HSE06+D3(BJ) run on ordered Mg0.5Zn0.5O in R-3m, (10-10)-oriented surface, d_slab = 5.2 Å finished: calculated energy band gap = 1.83 eV [experimental value: Mg0.5Zn0.5O (alloy): band gap 4.5 eV (film, metastable solid solution)]
DFT (PBE) run on ordered CdS0.125Se0.125Te0.75 in Pmm2 finished: atomic volume = 34.1 Å³/atom
GLLB-SC run on MoSeTe in P-3m1, atomically thin sheet, 3L finished: hole eff. mass (directional harmonic avg.) = 0.891 m0
r2SCAN meta-GGA run on zinc-blende AlP in F-43m, (110) surface, 3.9 Å film finished: ionization potential (IP) = 6.28 eV
PBE+D3(BJ) run on orthorhombic ZnSiN2, (010)-oriented surface, d_slab = 6.3 Å (remark: doubtful: it includes the strain energy of another functional's geometry) finished: surface energy σ = 2.51 J/m²
DFT (PBE) run on wurtzite MgTe in P63mc, neutral Te vacancy, 36-atom cell, Te-rich finished: formation enthalpy = 3.61 eV
DFT (PBEsol) run on CaAl2Si2 in P-3m1, (11-20)-oriented surface, d_slab = 4.1 Å finished: surface energy σ = 0.98 J/m²
DFT (PBEsol) run on CsCl-type CsI in Pm-3m finished: calculated minimum direct band gap = 3.922 eV [experimental value: band gap 6.2 eV]
DFT (PBE) run on AgSnSe2 in R-3m, B_i[0], 28-atom supercell finished: N(E) within ~0.4 eV of E_F = 0.257 states/eV per atom
MACE-MPA-0 (machine-learned potential) run on FeTeS in P21/c, (010)-oriented surface, d_slab = 5.9 Å finished: surface energy σ = 0.25 J/m²
revPBE run on Zr2CS MAX phase, (11-20)-oriented surface, d_slab = 5.1 Å finished: calculated energy band gap = 0.00 eV [experimental value: bulk Zr2CS (211 MAX phase, hexagonal, P63/mmc): band gap 0 eV (metallic, no gap)]
r2SCAN meta-GGA run on CuBiS2 in Pnma finished: formation enthalpy = -0.38 eV/atom [experimental value: formation enthalpy -138.2 kJ/mol (298 K, EMF)]
DFT (PBEsol) run on TiTaSi4 in Amm2, (010) surface, 7.1 Å film finished: work function φ = 4.70 eV
r²SCAN+D3(BJ) run on AsSbS3 in C2/m finished: ρ = 4.092 g/cc, average distance from each atom to its closest neighbor = 2.368 angstrom, cell length a = 13.92 angstrom, lattice constant b = 3.653 angstrom, c lattice constant = 9.404 angstrom, interaxial angle β in the conventional cell = 96.34 ° [experimental value: AsSbS3 (getchellite, P21/c): density 3.92 g/cm³]
r2SCAN meta-GGA run on Ti2MoCo2Si3 in Cmcm finished: N(E) within ~0.4 eV of E_F = 0.485 states/eV per atom, ΔE_mix vs. Cmcm Ti3Co2Si3 and Cmcm Mo3Co2Si3 = -61.44 meV per atom
MS2 run on ordered Ga0.5Al0.5 in R-3m finished: N(E) within ~0.4 eV of E_F = 0.384 states/eV per atom
DFT (PBEsol) run on ZrTi5N6 in P-3m1, V_N[0] (site 2 of 3), 48-atom supercell finished: average outward relaxation of the first-neighbor shell around the defect = 0.074 angstrom, largest host-atom relaxation distance = 0.075 angstrom
r2SCAN meta-GGA run on Ca2PI in R-3m, (11-20)-oriented surface, d_slab = 17.2 Å finished: surface energy σ = 0.78 J/m²
HSE06@PBE run on theta-Al2O3 in C2/m, (100) surface, 5.8 Å film finished: E_vac − E_CBM = 2.46 eV [experimental value: Al2O3 (amorphous): electron affinity 3 eV]
DFT-LDA run on fluorite-type Al2Cu in Fm-3m finished: N(E) within ~0.4 eV of E_F = 0.275 states/eV per atom
PW91 run on LuN, (001) film, about 10 Å thick finished: ionization potential (IP) = 3.32 eV
PBE+D4 run on BaCa5 in C2/m, (100)-oriented surface, d_slab = 9.8 Å (remark: doubtful: it includes the strain energy of another functional's geometry) finished: surface energy σ = 0.48 J/m²
DFT (PBEsol) run on monoclinic HfO2 in P21/c finished: formation enthalpy = -3.69 eV/atom [experimental value: formation enthalpy -1144.7 kJ/mol, or -3.9547 eV/atom (monoclinic, 298 K)]
PET-OMAD-S (machine-learned potential) run on Sr2ZnWO6 in P21/c, (010)-oriented surface, d_slab = 8.5 Å finished: surface energy σ = 1.12 J/m²
PBE+D3(BJ) run on ordered In0.5Ga0.5S0.125Se0.875 in Pm finished: cell length a = 6.700 angstrom, lattice constant b = 3.873 angstrom, c lattice constant = 16.35 angstrom, interaxial angle β in the conventional cell = 90.00 °
DFT (PBE) run on ordered Ge0.6Si0.4 in R-3m, Ge_Si[0] (next to 4 Ge), Ge-rich environment, 30 atoms per supercell (remark: doubtful: it includes the strain energy of another functional's geometry) finished: formation enthalpy = 0.08 eV
DFT (PBEsol) run on Ca4Te3Se in Pm-3m finished: ρ = 4.321 g/cc, average distance from each atom to its closest neighbor = 3.103 angstrom, cell length a = 6.207 angstrom, average distance between Se and its 6 nearest neighbours = 3.103 angstrom, average distance between Te and its 6 nearest neighbours = 3.103 angstrom
PET-OMAD-S+D3(BJ) (machine-learned potential) run on AgInI4 in P2/m finished: formation enthalpy = -0.70 eV/atom
DFT (PBEsol) run on TlCl in Fm-3m finished: calculated largest eigenvalue gap in the neighborhood of the Fermi level = 2.372 eV, calculated E_gap (HOMO-LUMO) = 2.372 eV [experimental value: TlCl (cubic, Pm-3m): band gap 3.2 eV]
DFT-LDA run on SrFI in P4/nmm, atomically thin sheet, 1 ML finished: electron effective mass = 0.32 m0
DFT (PBE) run on AuCuSn2 in Imm2, (010)-oriented surface, d_slab = 16.0 Å finished: average distance from each atom to its closest neighbor = 2.672 angstrom, geometric slab thickness excluding atomic radii = 15.74 angstrom, minimum interatomic distance = 2.495 angstrom
DFT (PBE) run on LuScSi2O7 in C2, N_O (site 1 of 4), on 1 of 21 sublattice sites finished: cell length a = 6.687 angstrom, lattice constant b = 8.720 angstrom, c lattice constant = 4.749 angstrom, mean separation between the doped site and its nearest neighbour (NN) = 1.725 angstrom, volumetric strain based on volume per atom = 0.652 %